Computed values

formula, symmetry, experimental value, method, result
Be7O6S, R3, -, DFT-HSE06, calculated minimum direct energy gap 6.64 eV
Ca₃SbBO₃, P6₃/mmc, -, DFT-HSE06, calculated minimum direct energy gap 3.22 eV; calculated SOC-corrected band gap 2.72 eV
InSnF₅, P2/c, -, DFT-HSE06, calculated minimum direct energy gap 4.30 eV; calculated SOC-corrected band gap 4.29 eV
BiCuOS, P4/nmm, "band gap 1.1 eV (tetragonal ZrCuSiAs type, powder, 300 K, UV-Vis diffuse reflectance)", DFT-HSE06, calculated minimum direct energy gap 1.65 eV; calculated SOC-corrected band gap 1.06 eV
Ag2GeS3, Pnnm, "Ag2GeS3 (Cmc21): smallest direct gap 2.13 eV (powder, UV-vis diffuse reflectance), band gap 2.04 eV (powder, UV-vis diffuse reflectance)", DFT-HSE06, calculated minimum direct energy gap 2.04 eV; calculated SOC-corrected band gap 2.03 eV
Ag₆VCl₈, Fm3̄m, -, DFT-HSE06, calculated minimum direct energy gap 2.22 eV
Mg₂SnGeN₄, Pmn2₁, -, DFT-HSE06, calculated minimum direct energy gap 2.76 eV
GaAlO₃, R32, "GaAlO3 (alloy, R-3c): band gap 6.45 eV (film, XPS energy-loss onset)", DFT-HSE06, calculated minimum direct energy gap 6.21 eV; density 5.31 g cm⁻³; energy above the convex hull of competing phases 26 meV/atom
K₉Ti₅ON₉, Ima2, -, r2SCANh, calculated minimum direct energy gap 2.93 eV; density 2.72 g cm⁻³; energy above the convex hull of competing phases 2 meV/atom
Sc₃AsS₃, I4₁32, -, DFT-HSE06, calculated minimum direct energy gap 0.81 eV; calculated SOC-corrected band gap 0.74 eV
Tl₃InZr₂O₁₀, P1̄, -, DFT-HSE06, calculated minimum direct energy gap 2.32 eV; calculated SOC-corrected band gap 2.33 eV
Cu₃PSe₂S₂, P4̄2₁m, -, DFT-HSE06, calculated minimum direct energy gap 1.57 eV; calculated SOC-corrected band gap 1.42 eV
β-NbO(PO₄), Pnma, -, DFT-HSE06, calculated minimum direct energy gap 3.76 eV
Mg₃HgSe₃S, R3m, -, r2SCAN+rVV10, calculated minimum direct energy gap 1.90 eV
RuOsTe4, P212121, -, DFT-HSE06, calculated minimum direct energy gap 1.16 eV; calculated SOC-corrected band gap 1.12 eV
Li₅AlSiSe₂, P3̄m1, -, DFT-HSE06, calculated minimum direct energy gap 0.83 eV; calculated SOC-corrected band gap 0.43 eV
LiF, Fm3̄m, band gap 14.2 eV (bulk), DFT-HSE06, calculated minimum direct energy gap 11.79 eV
ZnMoN₂, P6₃mc, -, r2SCANh, calculated minimum direct energy gap 2.10 eV; calculated SOC-corrected band gap 0.76 eV; density 7.58 g cm⁻³; energy above the convex hull of competing phases 11 meV/atom
InBO2, P41, -, DFT-r2SCAN, calculated minimum direct energy gap 1.76 eV
ZnSiAs2, P-4m2, "ZnSiAs2 (chalcopyrite, I-42d): smallest direct gap 2.13 eV (300 K, A transition, pseudodirect material)", DFT-r2SCAN, calculated minimum direct energy gap 0.57 eV
ZrW2O8, C2, ZrW2O8 (P213): optical gap 4.0 eV (at an unstated temperature), DFT-HSE06, calculated minimum direct energy gap 3.96 eV
SiC, P4₂/mnm, "SiC (3C, F-43m): smallest direct gap 6.0 eV (298 K)", DFT-HSE06, calculated minimum direct energy gap 3.84 eV
GaZrF7, P21, -, DFT-HSE06, calculated minimum direct energy gap 8.32 eV
SbP₂N₄, R3m, -, r2SCAN+rVV10, calculated minimum direct energy gap 1.52 eV
Na₂SnSe₂, P2/c, -, DFT-r2SCAN, calculated minimum direct energy gap 1.81 eV; calculated SOC-corrected band gap 1.23 eV
IrSi₃As₃, Cm, "smallest direct gap 1.55 eV (powder, diffuse reflectance), band gap 1.2 eV (powder, diffuse reflectance)", DFT-HSE06, calculated minimum direct energy gap 2.06 eV; calculated SOC-corrected band gap 1.54 eV; density 6.48 g cm⁻³; energy above the convex hull of competing phases -19 meV/atom
In2B3N3Se3, P2, -, DFT-HSE06, calculated minimum direct energy gap 2.19 eV; calculated SOC-corrected band gap 2.19 eV; density 3.07 g cm⁻³; energy above the convex hull of competing phases 19 meV/atom
(CO₂)₂(SO₃), C2, -, DFT-HSE06, calculated minimum direct energy gap 6.39 eV
NaCaSbO₄, P4₁22, -, DFT-HSE06, calculated minimum direct energy gap 4.47 eV; calculated SOC-corrected band gap 4.48 eV
BiNi₂GaO₆, R3, -, DFT-HSE06, calculated minimum direct energy gap 2.24 eV; density 7.55 g cm⁻³; energy above the convex hull of competing phases 66 meV/atom
CaHgSn₂(SO₄)₆, R3, -, r2SCANh, calculated minimum direct energy gap 4.40 eV; density 3.50 g cm⁻³
Ca2HfTiO6, P21/c, -, PBE0, calculated minimum direct energy gap 5.42 eV; density 5.62 g cm⁻³; energy above the convex hull of competing phases 12 meV/atom